Computed values

tetragonal HfSrO$_{3}$ in I4/mcm, (100) facet, 8.7 Å thick by PBE => ionization potential 5.92 eV
In2Ga3As4Sb in Cm, (010) surface, 8.4 Å film by PBE => ionization potential 4.80 eV
Cu2O in Pn-3m, (111) surface, 9.8 Å film by HSEsol => ionization potential 5.80 eV [experiment: ionisation energy 5.54 eV (cuprite, simple cubic, (111) face, 300 K, photoemission with 6 eV laser light)]
GeBiSbTe4 in R3m, sheet, 2 layers by optB86b-vdW (remark: doubtful) => ionization potential 5.33 eV
PtZrGe in F$\bar{4}$3m, (110) facet, 4.3 Å thick by PBEsol => ionization potential 4.08 eV
LiSbO2 in P4mm, sheet, 4 layers by LDA (remark: doubtful) => ionization potential 4.98 eV
Sn$_{2}$SSe in Pmn2$_{1}$, (100) facet, 4.1 Å thick by PBE => ionization potential 4.91 eV
alpha-cristobalite SiO$_{2}$ in P4$_{3}$2$_{1}$2, (001) facet, 8.8 Å thick by PBEsol => ionization potential 8.12 eV [experiment: SiO2 (amorphous): ionisation energy 9.4 eV]
SnGeO$_{4}$ in Cmmm, (010) facet, 13.3 Å thick by HSE06@PBE => ionization potential 8.81 eV
BiSnSbSe$_{4}$ in R3m, 2D sheet, 2-layer-thick film by r2SCAN+rVV10 (remark: doubtful) => ionization potential 5.48 eV
In2GaP2As in Imm2, (010) surface, 18.4 Å film by PBE => ionization potential 4.97 eV
Sc2AlN3 in I4/mmm, (001) surface, 19.5 Å film by PBE => ionization potential 3.06 eV
B1 ScN, (110) facet, 6.3 Å thick by PBEsol => ionization potential 3.49 eV
Bi2NbVO8 in I-4m2, (100) surface, 11.1 Å film by LDA+U => ionization potential 7.56 eV
CaKCO$_{3}$F in P$\bar{6}$m2, (11$\bar{2}$0) facet, 12.9 Å thick by HSE06@PBE => ionization potential 7.11 eV
CdI2-type MgBr$_{2}$ in P$\bar{3}$m1, 2D sheet, 1L by PBEsol+D3(BJ) => ionization potential 7.15 eV
MoTe2, sheet by PW91 => ionization potential 4.92 eV
HfSSe in P3m1, 2D sheet, 1L by r2SCAN (remark: doubtful) => ionization potential 6.00 eV
BC8 Ge, (110) facet, slab thickness 5.0 Å, H-passivated by PBE => ionization potential 4.89 eV
NaNCO in R3m, (11$\bar{2}$0) facet, 8.6 Å thick by r2SCAN+rVV10 => ionization potential 6.37 eV
marcasite-type RuSb$_{2}$ in Pnnm, (010) facet, 13.3 Å thick by HSEsol (remark: doubtful: the step to a band edge, which was taken from another method's bands, may not hold here) => ionization potential 5.15 eV
Bi$_{2}$Se$_{3}$ in Pnma, (100) facet, 5.8 Å thick by PBEsol => ionization potential 5.47 eV
HfTiO4 in P21212, (010) surface, 5.1 Å film by PBEsol => ionization potential 6.75 eV
InS in P6$_{3}$/mmc, 2D sheet, 3-layer-thick film by r2SCAN => ionization potential 6.24 eV